ordered Sc0.25In0.5Al0.25N (#12) / WC / computed band gap: 1.5 eV
AlFe6Ge (#123) / BEEF-vdW / computed band gap: 0.0 eV
Al2GaBP4 (#6) / HSE / computed band gap: 1.7 eV
GaInS3 (#36), -3% uniaxial strain along [100] / PBE0-1/3 / computed band gap: 4.2 eV; vs experiment: unstrained GaInS3 (P61): band gap = 2.73 eV (imaging spectroscopic ellipsometry)
AlAuS2 (#166), +2% biaxial strain in the (0001) plane, other dimensions held / GGA-PBEsol / computed band gap: 1.5 eV
ordered Ta0.5Nb0.5W (#12), on the lattice of TaW2Mo / HSE / computed band gap: 0.0 eV
cubic BAs, +2% uniaxial strain along [001], other dimensions held / GW (G₀W₀@PBEsol) / computed band gap: 1.7 eV; vs experiment: unstrained BAs (zincblende, F-43m): band gap = 1.83 eV (single crystal, UV-Vis transmission)
Al4N3Sb (#8) / HSE / computed band gap: 0.0 eV
ZnAg2GeSe2S2 (#5) / HSE / computed band gap: 1.3 eV
ordered W0.75Mo0.25S1.25Se0.75 (#156), -0.8% uniaxial strain along [11-20] / LDA / computed band gap: 0.6 eV
Mg2NiN2 (C2/m), +3% biaxial strain in the (001) plane, other dimensions held / GGA-PBEsol / computed band gap: 0.0 eV
Zr2CO (#51), on the lattice of Zr2CN / HSE / computed band gap: 0.0 eV
Bi2Se3 (#114) / DD-r²SCANH / computed band gap: 1.5 eV; vs experiment: Bi2Se3 (tetradymite, R-3m): band gap = 0.27 eV (298 K)
Cu2ZnSiS4 (Pmn21) / rev-vdW-DF2 / computed band gap: 1.3 eV; vs experiment: band gap = 3.04 eV (orthorhombic, wurtzite-derived)
ZnCd2BeS4 (#160) / LDA / computed band gap: 1.3 eV
CsLuGaF7 (Amm2) / HSE / computed band gap: 6.9 eV